First-principles data

r2SCAN meta-GGA predicts that tetragonal LiLuOF₂ in P4/nmm has a formation energy of -3.70 eV/atom.
an optimally tuned hybrid with spin-orbit coupling predicts that tetragonal SrBe₂N₂ (strontium beryllium nitride) in I4/mcm has a calculated band gap of 3.59 eV.
r²SCAN+rVV10 gives monoclinic (As₄S₄)(NH₃)₂ in C2 a calculated least direct gap of 2.68 eV.
r²SCAN+U gives tetragonal NaFeI₂F₂ in I4₁22 a calculated least direct gap of 1.10 eV.
r²SCAN+U gives cubic CoO₂ (cobalt dioxide) in Pa-3 a magnetic moment of 0.00 μB/atom.
r2SCAN meta-GGA gives TlAgF6 in R-3 a density of 6.13 g/cm³, an energy above competing phases of 47 meV/atom and a cohesive energy of 2.82 eV/atom.
r²SCAN+rVV10 predicts that RbTlNi3S4 in Cmmm has a density of 5.26 g/cm³, an energy above competing phases of 8 meV/atom and a cohesive energy of 4.03 eV/atom.
DD-r²SCANH with spin-orbit coupling gives monoclinic Cs₂P₄O₁₁ in C2 a calculated band gap of 9.89 eV.
DFT (PBE) gives YSc4Si3 in Cmcm a volume of 20.6 Å³/atom.
DFT (PBE) gives Y2RhSi3 in P6/mmm a volume of 19.2 Å³/atom.
r2SCAN meta-GGA gives rhombohedral CsRh₃PbTe₂ (cesium rhodium lead telluride) in R-3m a calculated band gap of 0.00 eV.
HSE06 hybrid DFT predicts that orthorhombic RbMn₂AsS in Cmmm has a calculated band gap of 2.03 eV.
r2SCAN meta-GGA predicts that orthorhombic CdSeO₃ (cadmium selenite) in Pnma has a volume of 13.6 Å³/atom. As measured, CdSeO3 (Pnma) has a volume of 13.43 Å³/atom (298 K, diffraction).
r2SCAN meta-GGA gives ZrTiAl in P63/mmc a density of 4.96 g/cm³, an energy above competing phases of 38 meV/atom, a cohesive energy of 5.01 eV/atom and a states at Fermi level of 0.94 per eV per atom.
r²SCAN+rVV10 gives trigonal MnP₉F₂ in P-3m1 a bulk modulus of 36 GPa.
CCSD(T) on pairs of molecules (with Hartree-Fock, MP2 and D4 for the rest) gives monoclinic SF₂ (sulfur difluoride) in P2₁ a lattice energy by CCSD(T) of 18.9 kJ/mol.